Simulation summary

cubic AuPt3 (#221) was studied in r²SCAN, where its atomic volume equals 16.0 Å³ per atom.
PtCo11 (Pmm2) (at 10 GPa) was studied in PBEsol, where its atomic volume equals 10.4 Å³ per atom.
Within PBEsol, monoclinic Hf4CN3 (#12) (C2/m chemical order, 46% hetero-pairs) is found to have an atomic volume of 11.5 Å³ per atom.
Within PBEsol, monoclinic Pt3TiSi4 (#6) is found to have an atomic volume of 15.0 Å³ per atom.
Within PET-OMAD-S (machine-learned potential), trigonal Zn3MgO4 (#156) (biaxially strained by -2% in the (0001) plane) is found to have an atomic volume of 11.6 Å³ per atom.
rhombohedral NbTaLiNaO6 (#146) (under uniaxial strain of +1% in the [1-100] direction) was studied in PET-MAD-S 1.6 (machine-learned potential), where its atomic volume equals 11.4 Å³ per atom.
rhombohedral GeSb2S2Te2 (#160) was studied in r2SCAN+rVV10, where its atomic volume equals 27.0 Å³ per atom.
Within MACE-MPA-0 (machine-learned potential), tetragonal TBCCO-2201 (#139) (biaxially strained by +1.5% in the (100) plane) is found to have an atomic volume of 17.0 Å³ per atom. When unstrained Tl2Ba2CuO6 (Cmce) is measured, the volume is 15.87 Å³/atom (diffraction).
Within SevenNet-0 (machine-learned potential), BaGd (Pm-3m) is found to have an atomic volume of 45.8 Å³ per atom.
tetragonal TiNbSr2O6 (#123) (under uniaxial strain of +2% in the [001] direction) was studied in PBEsol, where its atomic volume equals 12.7 Å³ per atom.
Within PBE, hexagonal beryllium (#194) is found to have an atomic volume of 7.8 Å³ per atom. As measured, Be (P63/mmc) has a volume of 8.11 Å³/atom (diffraction).
Within PBE, trigonal Al2Ga3ScAs6 (#156) is found to have an atomic volume of 24.7 Å³ per atom.